Q: What does HSE06 give for CsN3·H2O [Pnma]?
A: The calculated energy band gap is 5.51 eV.

Task: estimate the G0W0 with spin-orbit coupling result for PbFCl-type BaBrH.
Answer: calculated energy band gap 5.22 eV

Q: What does r²SCAN give for RbAlF4 [Amm2]?
A: The volume is 14.8 Å^3/atom.
In the lab, RbAlF4 (P4/mbm) shows a volume of 13.84 Å³/atom (diffraction).

Task: estimate the HSE06 result for Ga₂S₆SiSn [P1].
Answer: calculated smallest direct gap 3.68 eV